DFT results

At the GW (G₀W₀@PBE) level, Al3InAs4 in P-43m (+1% uniaxial strain along [110]) shows a theoretical minimum direct band gap of 1.798 eV.

At the HSE06@PBE level, rhombohedral MgCdO2 in R-3m, No. 166 shows a theoretical minimum direct band gap of 3.368 eV.

According to PBE, rhombohedral Pb4SSe3 in R-3m, No. 166 (ε_[11-20] = +2%, uniaxial) (remark: doubtful: the gap is so narrow that the bands may be crossed or inverted) has a theoretical minimum direct band gap of 0.268 eV.

In the lab, Y2O3 (cubic, Ia-3) shows a band gap of 5.6 eV. According to PBE0@PBE, rhombohedral Y2O3 (yttrium oxide) in R-3c, No. 167 has a theoretical minimum direct band gap of 6.968 eV.

In the lab, unstrained Mg3As2 (cubic, Ia-3) shows a band gap of 2.6 eV. At the PW91 level, Mg3As2 in Pn-3m (on the lattice of Mg3P2) shows a theoretical minimum direct band gap of 0.967 eV.

At the GFN1-xTB (tight binding) level, trigonal Mo4S7Se in P3m1, No. 156 (biaxial ε∥ = -4.5%, (0001) plane) (remark: doubtful: it relaxed to a cell whose proportions differ from the given one's by over 8%) shows a theoretical minimum direct band gap of 1.326 eV.

According to LDA, orthorhombic HfZrTi2O8 in Pmmm, No. 47 has a theoretical minimum direct band gap of 1.776 eV.

At the HSE06@PBE level, AlTaO4 in C2/c (+2.25% biaxial strain in the (001) plane) shows a theoretical minimum direct band gap of 5.438 eV.

In the lab, unstrained GeS (Pnma) shows a smallest direct gap of 1.7 eV (single crystal, 20 K, photoreflectance). According to GW (G₀W₀@PBE), α-germanium monosulfide (+2% [001] uniaxial strain, lateral dimensions fixed) has a theoretical minimum direct band gap of 1.674 eV.

At the PBE0 level, GaAlN2 in P3m1 shows a theoretical minimum direct band gap of 4.941 eV.

At the LAK level, tetragonal Mg3Cd2O5 in I4/mmm, No. 139 (biaxial ε∥ = +2.4%, (100) plane) shows a theoretical minimum direct band gap of 2.752 eV.

According to PBE0, KBiSn2O6 in P4/mmm has a theoretical minimum direct band gap of 5.117 eV.

At the PBE0 level, trigonal Pb4MgSnTe6 in P-3m1, No. 164 (lattice parameters set to Pb4CdSnTe6 values) shows a theoretical minimum direct band gap of 1.589 eV.

According to PBE, orthorhombic Rb2Ge2Cl3I3 in Pmmm, No. 47 has a theoretical minimum direct band gap of 0.236 eV.

According to HSE06@PBE, trigonal HgMg2SeTe2 in P3m1, No. 156 has a theoretical minimum direct band gap of 1.181 eV.

According to HSE06@PBE, rhombohedral AgAlO2 (silver aluminate) in R3m, No. 160 (P = 1.5 GPa) has a theoretical minimum direct band gap of 3.063 eV.